First-principles data

* Bi4O3(BO3)2 [#14]: a fit to the RPA's screening (on r²SCAN's bands) screening wave vector 1.32 Å⁻¹
* NaAgIn2Se4 [I-4]: r2SCAN meta-GGA volumetric mass density 4.79 g/cm³, energy relative to competing phases 14 meV per atom, cohesive energy per atom 3.12 eV/atom
* BaPd3Si [Imma]: r²SCAN+rVV10 volume 20.6 Å³ per atom
* Nd3Au3Bi4 [I-43d]: HSE06 hybrid DFT (remark: 4f levels left out) calculated minimum direct band gap 0.80 eV
* MgZn2-type YTc2: r²SCAN+rVV10 ΔH_f -0.16 eV/atom
* (001)-oriented Rb2SbBr5 surface [#62]: r²SCAN+rVV10 E_surf 0.16 J/m²
* tetradymite-type Bi2Te2Se: r²SCAN+rVV10 volumetric mass density 7.52 g/cm³, energy relative to competing phases -12 meV per atom, cohesive energy per atom 2.88 eV/atom; vs observed: density 8.08 g/cm³ (kawazulite, calculated from X-ray cell)
* (10-14)-oriented ZnMnO3 surface [#161]: r2SCAN meta-GGA (remark: may be polar) E_surf 1.46 J/m²
* α-BiB3O6: DD-RSH-CAM with spin-orbit coupling calculated bandgap energy 6.49 eV; vs observed: band gap 4.55 eV (single crystal)
* Pb3SnTe4 [#123]: r²SCAN+rVV10 volume 33.6 Å³ per atom
* ZrCoSn [P-62m], (11-21) surface: r2SCAN meta-GGA F adsorption energy (r2SCAN) -2.105 eV
* (001)-oriented YIn24Al7N32 surface [#1]: r2SCAN meta-GGA E_surf 1.53 J/m²
* Li12Ag6In [#148]: r2SCAN meta-GGA G 14 GPa, E-modulus 38 GPa
* LiSb3O8 [#15]: r2SCAN meta-GGA ΔH_f -1.64 eV/atom
* Co6Si2B [P-62m], (10-10) surface: r2SCAN meta-GGA E_surf 2.16 J/m²
* Sc2SbTe [#194]: r²SCAN+rVV10 K_0 72 GPa
* Mg16Cr7N24Se [#6]: r2SCAN meta-GGA (remark: the magnetic order is undecided) maximum local magnetic moment 1.15 μB, spontaneous magnetization 0.16 T
* realgar (As4S4) [P21/c], Ge on As's site: the study of a defect (r²SCAN+rVV10, along one configuration coordinate) FWHM of the defect emission band at 300 K 0.24 eV, total Huang-Rhys (HR) factor of the defect centre 8.0
* Ni3In2Se2 shandite: r²SCAN+rVV10 K_0 87 GPa
* GaSiO3 [#96]: G₀W₀@r²SCAN calculated E_g (G0W0) 5.95 eV
* (221)-oriented Nb3Ge2 surface [#127]: r2SCAN meta-GGA E_surf 1.75 J/m²
* NaTlO2 [R-3m]: vdW-DF-cx ΔH_f -1.15 eV/atom
* NaTbSe2 [I41/amd]: r²SCAN, averaged at 300 K, over all directions avg. m_h* 0.75 m_e
* RuSi2 [#64]: r2SCAN meta-GGA Wulff shape elongation 1.056, flatness of the crystal's equilibrium form 1.04, Wulff area fraction of the main facet family 42 %, weighted surface energy of the Wulff shape 1.72 J/m², formation energy at a particle size of 5 nm -0.367 eV/atom, sphericity (Wulff construction) 0.90
* ordered LaSe1.75S0.25 [#1]: r²SCAN+rVV10 G 39 GPa, E-modulus 98 GPa
* In6TeO12 [#148]: r2SCAN meta-GGA ionisation energy of a hydrogen-like donor 16.2 meV, orbit radius of a donor electron in the hydrogenic model 30.2 angstrom, ε_static (point-charge screening) 14.7
* Zr5Ge3 [P63/mcm], (0001) surface: r2SCAN meta-GGA molecular H2 adsorption energy (DFT, r2SCAN) -0.32 eV
* TbIrPb [#189]: r2SCAN meta-GGA (remark: 4f levels left out) calculated bandgap energy 0.00 eV
* (10-17)-oriented ordered Ba0.5Sr0.5O surface [#166]: r2SCAN meta-GGA E_surf 0.66 J/m²
* CuGePS [Pca21]: the study of doping limits (r²SCAN, against HSE06's band edges) Fermi-level limit for hole doping, measured upward from the top of the valence band -0.52 eV, n-type dopability limit below the conduction-band minimum (CBM) 0.15 eV, lower of the two doping limits, each measured into the gap from its band edge -0.52 eV
* ordered ZnTe0.5Se0.5 [#156]: r²SCAN+rVV10 net magnetic moment μ 0.00 μ_B/atom
* ordered PbZr0.5Ti0.5O3 [#107]: r2SCAN meta-GGA calculated bandgap energy 2.61 eV